Simulation summary

LAK gives a (110)-oriented surface of NbP (niobium monophosphide) in I4_1md (thickness t = 3.5 Å) a calculated band gap of 0.00 eV. Measurements on bulk NbP (non-centrosymmetric tetragonal, I41md) find a band gap of 0 eV (metallic, no gap).
optB86b-vdW gives a (001) film of Zr2Cu (approximately 11 Å thick, with Ti on the outermost Zr sites) a calculated band gap of 0.00 eV.
GGA-PBEsol gives a (11-20)-oriented surface of AgCo in R-3m (thickness t = 9.3 Å) a calculated band gap of 0.00 eV.
vdW-DF-cx gives a sheet of ordered WS1.5Se0.5 in Cm (1 monolayer) a calculated band gap of 1.82 eV.
HSE06@PBE gives a (110)-oriented surface of zinc-blende gallium monophosphide (thickness t = 7.8 Å) a calculated band gap of 1.95 eV. When GaP (F-43m) is measured, the band gap is 2.25 eV (p-type).
HSE predicts that a (010)-oriented surface of CoLiF4 in P2_1/c (thickness t = 7.2 Å) (remark: not the ground state) has a calculated band gap of 3.70 eV.
LDA predicts that a sheet of WMoS3Se in Pm (2 layers) has a calculated band gap of 1.13 eV.
GGA-PBEsol gives a (100)-oriented surface of ordered RuGe0.5Si0.5 in P2_1 (thickness t = 9.5 Å) a calculated band gap of 0.00 eV. As measured, bulk RuGe0.5Si0.5 (alloy, P213) has a band gap of 0.2 eV (electrical transport).
GW (G₀W₀@PBE) gives CoCl3 (cobaltic chloride) in P6_3/mcm a calculated band gap of 1.84 eV.
GGA-PBE gives a (110) film of Co (cobalt metal) (approximately 9 Å thick, with Ir on the outermost Co sites) a calculated band gap of 0.00 eV.
GGA-PBE predicts that a sheet of Hf2ZrSeS5 has a calculated band gap of 0.82 eV.
HSE06@PBE predicts that Hf3S4Se2 in Cm has a calculated band gap of 1.47 eV.
HSE06@PBE gives a (11-20)-oriented surface of 2H-Si0.5Ge0.5 (H-terminated 9.9 Å slab) a calculated band gap of 1.94 eV. As measured, Si0.5Ge0.5 (alloy, amorphous) has an optical gap of 1.45 eV (film, hydrogenated a-Si,Ge:H, about 50 at.% Ge, glow discharge, Tauc plot).
GGA-PBEsol predicts that a (010)-oriented surface of AlIn2Sc2N5 in Imm2 (thickness t = 9.1 Å) has a calculated band gap of 1.09 eV.
GGA-PBEsol predicts that Ba2SO in P4/mmm has a calculated band gap of 1.53 eV.
GGA-PBE gives the (111) surface of fluorite CdF2 in Fm-3m (9.5 Å film) a calculated band gap of 3.07 eV. Measurements on bulk CdF2 (Fm-3m) find a band gap of 7.8 eV (an indirect gap, at an unstated temperature).